| formula | space group | case | functional | remark | calculated E_g [eV] | experiment |
|---|---|---|---|---|---|---|
| BiMn2ScO6 | R3 | -0.8% biaxial strain in the (0001) plane | HSE06 | - | 0.73 | - |
| orthorhombic-I HfO2 | Pbca | - | HSE06@PBE | - | 5.86 | HfO2 (monoclinic, P21/c): band gap = 5.7 eV |
| PbCdO₂ | No. 12 | - | rev-vdW-DF2 | - | 1.42 | - |
| FeSi-type ruthenium monosilicide | - | - | PBE | - | 0.22 | band gap = 0.31 eV (activated resistivity) |
| 3R-MoSSe | No. 160 | -2% biaxial strain in the (0001) plane | PBE+D3(BJ) | - | 0.75 | MoSSe (P3m1): optical gap = 1.68 eV (film, 1 layer, photoluminescence) |
| Mg₂PbZnTe₄ | No. 160 | on the lattice of Mg2HgZnTe4 | PBE | - | 0.97 | - |
| Si3CO8 | C2/m | - | TASK | - | 4.31 | - |
| TaCu₅ | No. 167 | - | WC | - | 0.00 | - |
| WMoSi₄ | No. 3 | +1.5% biaxial strain in the (100) plane, other dimensions held | PBE0 | doubtful: the step to a band edge, which was taken from another method's bands, may not hold here | 1.04 | - |
| ThGa | No. 63 | - | r²SCAN+SOC | - | 0.00 | - |
| Sr2BiNbO6 | Pmm2 | on the lattice of Ba2BiNbO6 | HSE06@PBE | - | 2.83 | - |
| TaNbO5 | Pmn21 | +1.5% biaxial strain in the (001) plane | optB88-vdW | - | 2.26 | - |
| hexagonal WO3 | P6/mmm | - | RPBE | - | 0.65 | WO3 (hexagonal, P6/mmm): band gap = 2.74 eV (nanostructure, UV-vis diffuse reflectance) |
| InBi (indium bismuthide) | No. 225 | - | PBE | - | 0.00 | - |
| B1 yttrium antimonide | - | - | r²SCAN+rVV10 | - | 0.00 | - |
| WMo4S10 | Cm | +2% biaxial strain in the (100) plane | GFN1-xTB (tight binding) | - | 1.04 | Mo0.8W0.2S2 (alloy): optical gap = 1.82 eV (band-gap emission energy, mechanically exfoliated monolayer, photoluminescence) |
| SbSe₂ | No. 15 | - | PBEsol | - | 0.22 | - |
| zinc-blende gallium(III) arsenide | No. 216 | - | HSE06 | - | 1.26 | band gap = 1.42 eV (zincblende, 300 K, spectroscopic ellipsometry) |
| SrYPt₄C₄ | No. 22 | - | PBEsol | - | 0.00 | - |
| GeSi₃O₈ | No. 81 | +1.5% biaxial strain in the (001) plane, other dimensions held | r²SCAN | - | 5.85 | - |
| cubic barium titanium oxide | - | - | r²SCAN | - | 2.10 | band gap = 3.41 eV (thermal gap from high-temperature equilibrium conductivity (above 600 C), conductivity minimum vs PO2) |
| Na₂TiMoO₆ | No. 146 | - | HSE06 | - | 3.25 | - |
| CaMgCd₂Cl₈ | No. 10 | +2.25% shear strain between [010] and [100] | PBEsol+D3(BJ) | - | 3.66 | - |
| WMoS₂Se₂ | No. 6 | - | r²SCAN+D3(BJ) | - | 0.83 | WMoS2Se2 (alloy, P63/mmc): optical gap = 1.74 eV (nanostructure, UV-Vis absorbance) |